Calculations on a neutral interstitial H atom in calcite-type BGaO3 [R-3c] (40 atoms per supercell, pure elements as reference) with PET-OMat-S (machine-learned potential) yield a defect formation energy of 1.19 eV.
With PBE, we obtain for a neutral P monovacancy (site 4 of 6) in Al12AsP9Sb2 [Cm] (24 atoms per supercell, pure elements as reference) (remark: doubtful) a defect formation energy of 4.06 eV.
With PBE+D3(BJ), we obtain for a sheet of GeSSe [P21/m] (2 layers) a cleavage energy of 0.37 J/m2.
Calculations on a neutral Ti-on-Sn antisite defect in AlMo2SnTi4 [R-3m] (supercell size: 32 atoms) with PBE yield a density of states within about 0.4 eV of the Fermi level of 0.854 states/eV per atom.
Calculations on Ga8S3Se3Te2 [P3m1] with HSE06@PBE yield a calculated band gap of 0.78 eV.
As measured, CMo (P-6m2) has a formation enthalpy of -8.4 kJ/mol (simple hexagonal, 298 K). Calculations on gamma-CMo [P-6m2] with PBEsol yield an energy of formation of -0.23 eV/atom.
Calculations on HfZr3 [P6_3/mmc] with PET-MAD-S 1.6 (machine-learned potential) yield an energy of formation of -0.01 eV/atom.
With PBEsol, we obtain for the (010) Al3GaN4 surface [Cm] (7.8 Å slab) a mean distance to the nearest neighbour of 1.850 Å, a distance between the film's outermost nuclei of 6.355 Å and a shortest distance between two atoms of 1.789 Å.
Calculations on the (001) surface of InTaS2Se2 [P21/c] (9.5 Å film) with PBEsol yield an ionization energy of 4.75 eV.
Calculations on a neutral Al-on-Fe antisite defect in AlB2Fe2 [Cmmm] (supercell size: 25 atoms) with PBE yield a density of states within about 0.4 eV of the Fermi level of 0.400 states/eV per atom, a spin polarisation near the Fermi level of -10.33 %, a net spin moment of the cell of 10.93 μB and a largest spin moment on one atom of 1.311 μB.
With LDA, we obtain for the (110) Cs2F6NaSc surface [Fm-3m] (6.1 Å slab) an electron affinity of 1.99 eV.
With r²SCAN, we obtain for a neutral Bi-on-Te antisite defect (site 7 of 9) in a sheet of Bi5SbTe9 (supercell size: 30 atoms) a calculated widest gap near the Fermi level of 0.988 eV and a calculated gap between filled and empty levels of 0.000 eV.
Experiment gives Ge (diamond, Fd-3m) a static permittivity of 16.2. Calculations on ST12 Ge with PBEsol (remark: doubtful) yield a static permittivity of 35.6.
Calculations on the (010) AlGa2Li3S3Se3 surface [Cm] (11.0 Å slab) with LDA yield an ionization energy of 5.95 eV.
Calculations on a neutral C-on-Pb antisite defect (next to 2 C) in C3GePb4 [P-4m2] (supercell size: 32 atoms) with PBEsol yield a density of states within about 0.4 eV of the Fermi level of 0.213 states/eV per atom.
With PBEsol, we obtain for a neutral Cd monovacancy (site 2 of 2) in CdS2Zn [R3m] (32 atoms per supercell, pure elements as reference) (remark: doubtful) a defect formation energy of 3.51 eV.
Calculations on Ge3S2Se2Sn [Pm] with revPBE (remark: doubtful: it includes the strain energy of another functional's geometry) yield an energy of mixing from SnGe3Se4 and SnGe3S4 in the Pm structure of -1.441 meV/atom.
Calculations on a neutral Si-on-Ge antisite (site 3 of 3) in Ge3Si5 [R3m] (32-atom cell, Si-rich) with r²SCAN (remark: doubtful: it includes the strain energy of another functional's geometry) yield a defect formation energy of 0.08 eV.
Calculations on a neutral interstitial H atom in willemite-II N4Si3 (28 atoms per supercell, pure elements as reference) with r2SCAN+rVV10 (remark: doubtful: it includes the strain energy of another functional's geometry) yield a defect formation energy of 3.70 eV.
With PBE, we obtain for the (001) Al2Ti surface [Cmcm] (9.4 Å slab) a density of states within about 0.2 eV of the Fermi level of 0.795 states/eV per atom.
Calculations on GePdPtSi [P2_1/m] with r²SCAN yield a density of states within about 0.2 eV of the Fermi level of 0.243 states/eV per atom.
Calculations on CdHg5S6 [P31m] with Stillinger-Weber (force field) yield a transverse speed of sound in a polycrystal of 1.925 km/s and an elastic Debye temperature of 219.3 K.
With HSE06@PBE, we obtain for a (001) slab of MgO (approximately 8 Å thick, with Zn on the outermost Mg sites) a calculated smallest direct gap of 4.228 eV.
With PBE, we obtain for a Si-for-Ga substitution (3-fold site) in CGa2S [P3m1] (biaxially strained by +2% in the ordered crystal's own (0001) plane, 1 out of 18) (remark: doubtful) a net spin moment of the cell of 0.200 μB and a largest spin moment on one atom of 0.009 μB.
With r²SCAN, we obtain for a neutral N monovacancy (next to 6 Y) in AlN4ScY2 [R3m] (supercell size: 32 atoms) a mean outward shift of the defect site's first shell of neighbours of 0.049 Å and a largest shift of a host atom of 0.061 Å.
With PET-MAD-S 1.6+D3(BJ) (machine-learned potential), we obtain for BiSb3SeTe5 [Cm] an energy of formation of -0.22 eV/atom.
With PBE, we obtain for Cu substituting for Pt (6-fold site) in LaPt5 [P6/mmm] (6.67% Cu) a lattice constant a of 5.441 Å, a lattice constant c of 4.409 Å, a mean distance from the doped site to its 6 nearest neighbours of 2.688 Å and a change in volume per atom of -0.795 %.
As measured, CTa (Fm-3m) has a volume of 11.04 Å³/atom (diffraction). With PET-MAD-S 1.6 (machine-learned potential), we obtain for CTa [P6_3/mmc] a volume of 13.0 Å³/atom.
Calculations on Sb substituting for Ge (site 2 of 4) in Ge4Si3C [Pm] (25% Sb) with PBE yield a density of states within about 0.4 eV of the Fermi level of 0.239 states/eV per atom.
Calculations on the (010) surface of FeCoB [Ima2] (5.0 Å film) with PBE yield a net moment of 1.11 μB/atom.
With PBEsol, we obtain for a (001) slab of FeO4Sr2 (slab thickness of about 12 Å, indexed in the ordered cell, Sr atoms nearest the surface replaced with Mg) a density of states within about 0.2 eV of the Fermi level of 0.181 states/eV per atom, a spin polarisation near the Fermi level of -36.72 % and a largest spin moment on one atom of 2.597 μB.
With r²SCAN, we obtain for a neutral Nb-on-Hf antisite in HfNbCN [R3m] (28-atom cell) a density of states within about 0.4 eV of the Fermi level of 0.310 states/eV per atom.